First-principles data

Compound, Space group, Case, Functional, Result, expt.
LuMnCo4, P63mc, -, r²SCAN, atomic volume 13.5 Å³/atom, -
LiCu2PS4, #31, -, r²SCAN, atomic volume 17.9 Å³/atom, -
LiCl, F-43m, -, r²SCAN0, atomic volume 20.2 Å³/atom, LiCl (Fm-3m): volume = 17.00 Å³/atom (diffraction)
Gd4In2O9, C2/m, -, r²SCAN, atomic volume 13.8 Å³/atom, -
CrO, #166, -, r²SCAN+U, density ρ 4.91 g/cm3; energy relative to competing phases 124 meV/atom, -
RbNiSnO4, #12, -, r²SCAN, density ρ 5.10 g/cm3; energy relative to competing phases 41 meV/atom; cohesive energy 4.41 eV per atom, -
AgBr2, C2/m, -, HSEsol, calculated bandgap energy 1.73 eV, -
GdRhZn2, #139, -, r²SCAN, total magnetic moment per atom 0.00 μ_B/atom, -
Mn4SiSe2, #139, -, r²SCAN, atomic volume 21.2 Å³/atom, -
Li3CuS2, #72, -, HSE06, calculated bandgap energy 3.09 eV, -
ordered Nb3Ga0.5Al0.5, #200, -, r²SCAN, heat of formation -0.23 eV per atom, -
TaPt3, #194, -, PBE, density ρ 19.97 g/cm3; energy relative to competing phases 23 meV/atom; cohesive energy 6.88 eV per atom; N(EF) 0.49 per eV per atom, -
Eu2TiO5, #11, -, "the Hubbard-I limit (on PBEsol, with multiplets scaled to measurement)", energy to transfer an electron from the filled bands into the 4f shell 3.36 eV; lanthanide valence in the Hubbard-I approximation 3, -
BeCO3, P42/mbc, -, r²SCAN, density ρ 2.23 g/cm3; energy relative to competing phases 12 meV/atom; cohesive energy 6.04 eV per atom, -
NaLaW2O8, #87, -, HSE06, calculated bandgap energy 4.82 eV, "NaLaW2O8 (I41/a): optical gap = 4.07 eV (powder, UV absorption spectroscopy)"
TlIn5Se8, #12, -, HSE06, "calculated smallest direct band-gap energy Eg,dir 1.92 eV", -
Lu2CI2, #166, -, r²SCAN, clamped-ion permittivity ε∞ computed with the r2SCAN functional 7.86, -
Mg3Ti2B10, #65, -, PBE, atomic volume 9.1 Å³/atom, -
TlAl2TeBr5, #2, -, "a learned potential, on a structure that the potential relaxed and DFT didn't", "volume of the MLFF-optimized structure without DFT optimization 33.65 Å³/atom; formation energy from a machine-learning potential on its own relaxed structure without DFT relaxation -1.106 eV per atom; MLP-predicted formation energy with respect to competing phases for a structure relaxed by the MLP only, without DFT 20 meV/atom", -
Na3NCl6, #2, -, r²SCAN, calculated bandgap energy 3.13 eV, -
PbNi2F6, #225, -, PBE, density ρ 5.74 g/cm3; energy relative to competing phases 53 meV/atom; cohesive energy 4.03 eV per atom, -
Mn4Ni3Cu3Ge2, #187, -, r²SCAN, density ρ 7.85 g/cm3; energy relative to competing phases 0 meV/atom; cohesive energy 4.08 eV per atom; N(EF) 0.57 per eV per atom, -
KLiPO3F, #173, -, HSE06, heat of formation -2.54 eV per atom, -
tavorite LiNi(SO4)F, -, -, r²SCAN, density ρ 3.50 g/cm3; energy relative to competing phases 3 meV/atom; cohesive energy 4.53 eV per atom, -
α-FeO(OH), -, -, r²SCAN+U+rVV10, heat of formation -1.49 eV per atom, "formation enthalpy = -559.8 kJ/mol (α, 298 K)"
EuPdIn, #62, -, PBE, heat of formation -0.73 eV per atom, -
LiFeAlSi, #216, -, r²SCAN, atomic volume 11.9 Å³/atom, -
Hf5Zr4C, #164, -, r²SCAN, total magnetic moment per atom 0.00 μ_B/atom, -
TiS2I2, #12, -, r²SCAN+rVV10, total magnetic moment per atom 0.00 μ_B/atom, -
antifluorite Li2Te, -, -, r²SCAN, total magnetic moment per atom 0.00 μ_B/atom, -
Li4(PO4)F, #9, -, r²SCAN, total magnetic moment per atom 0.00 μ_B/atom, -
Zn3Bi2, #206, spin polarisation off, r²SCAN, heat of formation 0.18 eV per atom, -